DFT (r2SCAN) predicts that Hf2NbAl (space group Cmcm) (-3% uniaxial strain along [001]) has a volume of 19.1 Å³ per atom.

OFR2 gives Ge2Bi2S2Te3 (space group R3m) a hole mass (harmonic mean over directions) of 0.438 m_e.

DFT (LDA) predicts that dinickel germanide (space group P4/nmm) has a calculated band gap of 0.00 eV.

hybrid DFT (HSE06) predicts that Cd1 Se3 Te1 Zn3 (space group Imm2) has a lattice constant a of 8.368 Å, a lattice constant b of 8.389 Å, a lattice constant c of 11.84 Å, a density of 5.380 g/cm³ and a mean distance to the nearest neighbour of 2.525 Å.

DFT-PBEsol gives Au2 In1 Zr3 (space group P4/mmm) (+1% axial strain in the [001] direction) a density of states within about 0.2 eV of the Fermi level of 0.854 states/eV per atom and a uniaxial stress, positive in tension of 0.616 GPa.

hybrid DFT (HSE06) gives O6 Pb1 Sr2 Ti1 (space group R3) (using the Sr2ZrPbO6 cell parameters) a calculated smallest direct gap of 2.856 eV.

DFT-PBEsol gives Br3 K2 Tl1 (space group Immm) a shear modulus (Hill average) of 7.77 GPa, a Young's modulus (Hill average) of 20.26 GPa, a Poisson's ratio (Hill average) of 0.304, a longitudinal speed of sound in a polycrystal of 2.594 km/s and a transverse speed of sound in a polycrystal of 1.376 km/s.

MACE-MPA-0 (machine-learned potential) gives Ga4 V5 (space group I4/mmm) ((001) in-plane biaxial strain of +2.25%, no out-of-plane cell relaxation) an energy relative to the unstrained cell of 11.54 meV/atom and a mean in-plane stress, positive in tension of 5.463 GPa.

r2SCAN+D3(BJ) predicts that Mo3 Se6 Te2 Ti1 (space group Imm2) ((010) in-plane biaxial strain of +2.25%) has a lattice constant a of 3.468 Å, a lattice constant b of 25.93 Å, a lattice constant c of 6.051 Å, a density of 6.500 g/cm³, a mean distance to the nearest neighbour of 2.579 Å and a shortest distance from Ti to its first shell of neighbours of 2.557 Å.

DFT-PBEsol predicts that Al2 As2 Ga3 N3 (space group C2) ((001) in-plane biaxial strain of +3%, no out-of-plane cell relaxation) (remark: doubtful) has a hole mass (harmonic mean over directions) of 0.210 m_e.

DFT-PBEsol gives Au1 Sn1 Zr1 (space group Pnma) an energy of formation of -0.54 eV per atom.

PBEsol+DMFT gives Ga4 Mn1 (space group Im-3m) ([110], [001] shear strain component = +1.5%) (remark: not the ground state) a largest lasting moment of a d shell in the paramagnet of 0.682 μB, a largest instantaneous moment of a d shell of 2.004 μB and a mass enhancement of the quasiparticles of 1.706.

PET-OMat-S (machine-learned potential) predicts that Al1 Cu1 Nd1 (space group P-62m) has an energy of formation of -0.38 eV per atom.

AM05 gives Ag3 Na3 Sb2 (space group R-3m) a volume of 25.5 Å³ per atom.

rVV10 gives xenon tetrafluoride (space group I4/m) a lowest optical phonon at the zone centre (negative if imaginary) of 132.9 cm⁻¹.

DFT (r2SCAN) predicts that PbSi5C3Ge3 (space group P3m1) has a density of states within about 0.4 eV of the Fermi level of 0.184 states/eV per atom.

DFT (LDA) predicts that Al2B2N3As (space group P3m1) has a density of states within about 0.2 eV of the Fermi level of 0.121 states/eV per atom.

TASK predicts that C8H12S4 (space group P-1) (at 1 GPa) (remark: doubtful) has a hole mass (harmonic mean over directions) of 2.277 m_e.

vdW-DF-cx predicts that double perovskite barium manganese tungstate (remark: not the ground state) has a largest spin moment on one atom of 4.417 μB. As measured, it has an ordered moment of 4.5 μB (cubic double perovskite, for Mn, 2 K, neutron powder diffraction).

M08-SO gives Al2 In3 P5 (space group R3m) a calculated band gap of 3.73 eV. When Al2 In3 P5 (alloy, P63mc) is measured, the band gap is 2.23 eV (nanostructure, 300 K, photoluminescence).

rev-vdW-DF2 gives Ge2O3H2 (space group R-3) a volume of 13.5 Å³ per atom.

BEEF-vdW gives 3R-tantalum disulfide ((0001) in-plane biaxial strain of +1%, no out-of-plane cell relaxation) a density of states within about 0.2 eV of the Fermi level of 0.837 states/eV per atom, a mean Fermi velocity of 2.372 10⁵ m/s, an energy relative to the unstrained cell of 2.972 meV/atom and a mean in-plane stress, positive in tension of 2.300 GPa.

MACE-MPA-0 (machine-learned potential) predicts that Au2 La1 Li2 (space group I4/mmm) has a volume of 21.5 Å³ per atom.

MACE-MPA-0 (machine-learned potential) gives α-B2O3 (space group P3121) (+3% uniaxial strain along [0001]) a volume of 10.5 Å³ per atom. When unstrained B2O3 (P3121) is measured, the volume is 9.05 Å³/atom (diffraction).

AM05+SOC predicts that Co4CuAl3 (space group Pmmm) (at 1.5 GPa) has a net moment of 0.08 μB per atom.

hybrid DFT (HSE06) predicts that Cd5S4Te (space group I-4) has a calculated smallest direct gap of 1.873 eV and a hole mass (harmonic mean over directions) of 0.378 m_e. In experiments on CdS0.8Te0.2 (alloy, wurtzite, P63mc), the optical gap is 2.0 eV (film, direct allowed transition, optical transmission).

hybrid DFT (HSE06) predicts that Bi1 Br6 Cs2 In1 (space group Fm-3m) ((001) in-plane biaxial strain of +1%) has a mean electron mass of 0.20 electron masses.

DFT-PBEsol gives PbVO3 (space group P21/m) (spins alternating (010) planes) a net moment of 0.00 μB per atom.

DFT (r2SCAN) gives La9 Rh2 Sn3 (space group P-3m1) a density of states within about 0.4 eV of the Fermi level of 0.904 states/eV per atom.

hybrid DFT (HSE06) gives MgSc4Al5 (space group P4/mmm) (+3% biaxial strain in the (001) plane) a volume of 19.1 Å³ per atom.

vdW-DF-cx predicts that Fe1 P1 Ta4 (space group P4/mcc) ((001) in-plane biaxial strain of +1.2%) has a density of states within about 0.4 eV of the Fermi level of 0.853 states/eV per atom.

DFT (LDA) gives F3 H1 Li4 (space group Pm-3m) (-0.75% axial strain in the [111] direction) a hole mass (harmonic mean over directions) of 1.820 m_e, an energy relative to the unstrained cell of 0.421 meV/atom and a uniaxial stress, positive in tension of -1.051 GPa.